Computed values

compound  symmetry  case  method  remark  result  observed
WMoN2  P3m1, #156  P3m1-ordered, unlike-pair fraction 6%  PET-OMAD-S (machine-learned potential)  -  G_H 188.8 GPa; Young's modulus (Voigt–Reuss–Hill average) 481.7 GPa; elastic constant C11 562.4 GPa; elastic constant C12 233.0 GPa; elastic constant C13 243.0 GPa; elastic constant C33 671.7 GPa  -
LiGe3P3  Pmc2_1, #26  -  SevenNet-l3i5 (machine-learned potential)  -  lowest q = 0 optical phonon frequency ν_opt (minus sign if imaginary) 41.12 cm-1  -
Pb2CGe  R3m, #160  -  DFT (PBE)  -  volume per atom 26.2 A^3/atom  -
VMoGeSi3  Amm2, #38  pressure: 4.5 GPa  WC  -  electronic density of states near the Fermi level (within about 0.2 eV) 0.364 states/eV per atom  -
quartz (SiO2)  P3_221, #154  +1% equibiaxial strain in (0001)  DFT (PBEsol)  -  relative change in the (0001) interplanar spacing -0.117 %  -
Sb2S3  R-3m, #166  +0.75% equibiaxial strain in (0001)  DFT (LDA)  -  computed band gap E_g 0.00 eV  unstrained Sb2S3 (Pnma): band gap = 1.7 eV (0 K)
BaFeV2O7  Pmn2_1, #31  -  PBE+U  -  lattice parameter a 5.262 angstrom; lattice constant b 5.922 angstrom; cell length c 10.85 angstrom  -
V2ZrTiS8  -  2D form  DFT (PBE)  -  electronic density of states near the Fermi level (within about 0.2 eV) 0.501 states/eV per atom; spin polarization near the Fermi level 83.65 %; largest single-site spin moment (m_max) 0.977 Bohr magnetons  -
HgZnSeTe  P3m1  -  DFT (PBEsol)  -  lowest q = 0 optical phonon frequency ν_opt (minus sign if imaginary) 26.61 cm-1  -
t-ZrO2  -  -0.75% equibiaxial strain in (110)  DFT (PBE)  -  elastic strain energy 1.688 meV atom⁻¹; direction-averaged in-plane stress σ_ip (positive for tension) -2.806 GPa  -
SrCaTi2O6  P4/mmm, #123  lattice fixed to that of SrCaZr2O6  DFT (PBE)  -  computed E_g^dir 1.650 eV  -
WTiO4  Pnc2, #30  -  DFT (LDA)  doubtful: it includes the strain energy of another functional's geometry  formation energy -2.76 eV/atom  -
B3P2As  Imm2, #44  -  GFN1-xTB (tight binding)  without LO-TO splitting  top zone-centre optical mode 762 cm-1  -
YScAlN3  Imm2, #44  +3.6% uniaxial deformation along [001], cell otherwise fixed  DFT (r2SCAN)  -  electron band mass 0.35 m_0  -
CsY2CAs  P4mm, #99  -  DFT (PBE)  -  elastic constant C33 27.20 GPa; elastic constant C44 3.59 GPa  -
ScInN2  R-3m, #166  -  DFT (PBE)  -  lowest q = 0 optical phonon frequency ν_opt (minus sign if imaginary) 123.8 cm-1; one-third of the trace of the high-frequency dielectric tensor 9.253; n_∞ (orientational average) 3.042; birefringence n_∥ − n_⊥ relative to the optic axis -0.065  -
KTl2Bi  Fm-3m, #225  -  DFT (PBE)  -  lowest q = 0 optical phonon frequency ν_opt (minus sign if imaginary) 54.21 cm-1  -
FeNiSbI  P3m1, #156  -  DFT (r2SCAN)  -  electronic density of states near the Fermi level (within about 0.2 eV) 0.897 states/eV per atom; average band velocity magnitude at E_F 2.766 10⁵ m/s; spin polarization near the Fermi level -49.11 %; largest single-site spin moment (m_max) 2.286 Bohr magnetons  -
AgZr2  I4/mmm  -  PW91  -  electronic density of states near the Fermi level (within about 0.2 eV) 0.653 states/eV per atom; average band velocity magnitude at E_F 4.146 10⁵ m/s  -
Pb3Hg3S2Se4  P4mm, #99  -  DFT (PBE)  -  formation energy -0.25 eV/atom  -
TaNb3As2P2  Pmm2, #25  -  PET-OMat-S (machine-learned potential)  -  volume per atom 16.9 A^3/atom  -
B2 TiRu  Pm-3m, #221  -  SevenNet-l3i5 (machine-learned potential)  without LO-TO splitting  top zone-centre optical mode 153 cm-1  -
Al5NP4  Imm2, #44  +1.6% uniaxial deformation along [010]  PBE+D3(BJ)  -  electron band mass 0.45 m_0  -
Na3WN3  Cc, #9  +1.5% equibiaxial strain in (010)  DFT (PBE)  -  volume per atom 16.0 A^3/atom  unstrained Na3WN3 (Cc): volume = 15.37 Å³/atom (293 K, diffraction)